Calculated properties

tetragonal GeWO5 [P4/n] by r2SCAN+U+rVV10 => atomic volume 11.9 Å³ per atom
monoclinic Pt7Sn3 (001) surface [C2/m] by DFT (r2SCAN) => vacuum work function 4.40 eV
EuHf6WO16 [P1] by DFT (r2SCAN) (remark: the magnetic order is undecided) => maximum local moment m_max 6.39 Bohr magnetons, net magnetization 0.28 T, magnetic energy difference ΔE = E_other − EFM (lowest-energy other order) 0.0 meV per magnetic atom
orthorhombic K4ZnPdS4 [Pccm] by DFT (r2SCAN) => atomic volume 25.7 Å³ per atom
monoclinic RaCO3 (radium carbonate) [P21/m], (10-2) facet by r2SCAN+rVV10 => specific surface energy 0.67 J/m2
Ti2ON2 [P1] by DFT (r2SCAN) => mass per unit volume 4.43 g/cm³, formation energy with respect to competing phases 59 meV/atom, atomisation energy per atom 6.49 eV/atom
hexagonal YB3O6 (yttrium metaborate) [P63/mmc] by hybrid DFT (HSE06) => calculated minimum vertical gap between the valence and conduction bands 5.78 eV
KNa2LaPd6B2 [R3m] by DFT (r2SCAN) => equilibrium crystal shape (ECS) elongation 1, equilibrium morphology flatness 2.12, percentage of total facet area from the dominant form in the equilibrium morphology 44 %, average surface energy of the equilibrium crystal shape 0.64 J/m2, E_f of a 5 nm nanoparticle -0.306 eV/atom, Wulff shape sphericity Ψ 0.85
tetragonal ThMo2O8 (thorium molybdate) [P4/nnc] by DFT (r2SCAN) => atomic volume 18.2 Å³ per atom [experiment: ThMo2O8 (Pbca): volume 16.53 Å³/atom (diffraction)]
tetragonal Co2TiSi [P4/mmm] by DFT (r2SCAN) => magnetic moment per atom 0.52 μB/atom [experiment: Co2TiSi (phase not stated): saturation moment per atom 0.49 μB (low temperature compared to Tc, SQUID magnetometry)]
BaLaLuRuSiO3 [P4/nmm] by DFT (r2SCAN) => mass per unit volume 7.46 g/cm³, formation energy with respect to competing phases 13 meV/atom, atomisation energy per atom 6.33 eV/atom, D(EF) 0.17 per eV per atom
CdRh2S4 [Fd-3m] by hybrid DFT (HSE06) => calculated band gap Eg 1.94 eV
orthorhombic LaEuN3 [Cmcm] by DFT (r2SCAN) => atomic volume 15.7 Å³ per atom
NaLi2VSi4O12 [P21] by DFT (r2SCAN) => mass per unit volume 2.93 g/cm³, formation energy with respect to competing phases 9 meV/atom, atomisation energy per atom 5.88 eV/atom
orthorhombic FeCo2NiPt2 [Cmmm], neutral Fe vacancy by DFT (r2SCAN) => change in total supercell magnetisation on introducing a vacancy -2.41 Bohr magnetons
Ra8SnO6 [I4/mmm] by DFT (r2SCAN) => modulus of elasticity in shear 22 GPa, Young's modulus E 57 GPa